DFT results

Compound  Symmetry  Case  lab value  Method  Remark  Result
Ba2SrBr5Cl  Cm, monoclinic  -  -  PBEsol  without LO-TO splitting  top zone-centre optical mode 142 cm⁻¹
L12 SnPt3  -  (001) biaxial strain, ε = +1%  -  WC  -  DOS within ~0.2 eV of EF 0.308 states/eV per atom; average band velocity magnitude at EF 3.103 10⁵ m/s
RbBaBi  P4/nmm  -  -  PBEsol  doubtful  directional harmonic mean hole mass ⟨1/mh*⟩⁻¹ 0.982 m₀
Al2Au3  I4/mmm, tetragonal  -  -  PET-OMAD-S (machine-learned potential)  -  formation energy -0.35 eV per atom
Y3As2Bi  P-3m1, trigonal  (0001) biaxial strain, ε = +0.8%  -  HSE06  -  wavenumber of the lowest-lying optical phonon at the Brillouin zone centre (negative if imaginary) 82.56 cm⁻¹
Au5Ti  Cmmm, orthorhombic  external pressure of 5 GPa  -  r2SCAN  without LO-TO splitting  top zone-centre optical mode 217 cm⁻¹
CO2 (carbon dioxide)  R-3m, rhombohedral  external pressure of 3 GPa  CO2 (alpha-CO2 (cubic), Pa-3): highest zone-centre phonon 2344 cm⁻¹ (film, 65 K, infrared transmission spectroscopy)  MACE-MPA-0+D3(BJ) (machine-learned potential)  without LO-TO splitting  top zone-centre optical mode 2344 cm⁻¹
TaS2 (tantalum(IV) sulfide)  R-3m, rhombohedral  (0001) biaxial strain, ε = -2.4%  -  LDA  -  theoretical VBM–CBM gap 0.00 eV
InCuY  C2/m, monoclinic  -  -  PBEsol  -  formation energy -0.41 eV per atom
LaPtIn3  I4mm  -  -  MACE-MPA-0 (machine-learned potential)  without LO-TO splitting  top zone-centre optical mode 183 cm⁻¹
ordered Sc0.5In0.5N  Pmmn, orthorhombic  -  -  PBEsol  -  formation energy -0.95 eV per atom
Nb2TiCN2  P-3m1, trigonal  -  -  r2SCAN  -  DOS within ~0.2 eV of EF 0.439 states/eV per atom; ħω_p (directional average) 7.394 eV; Drude plasma frequency for light polarized in the basal plane 7.489 eV; c-axis unscreened plasma energy 7.202 eV; orientation-averaged ρλ product 6.757 10⁻¹⁶ Ω m²; resistivity–mean free path product in the basal plane 6.639 10⁻¹⁶ Ω m²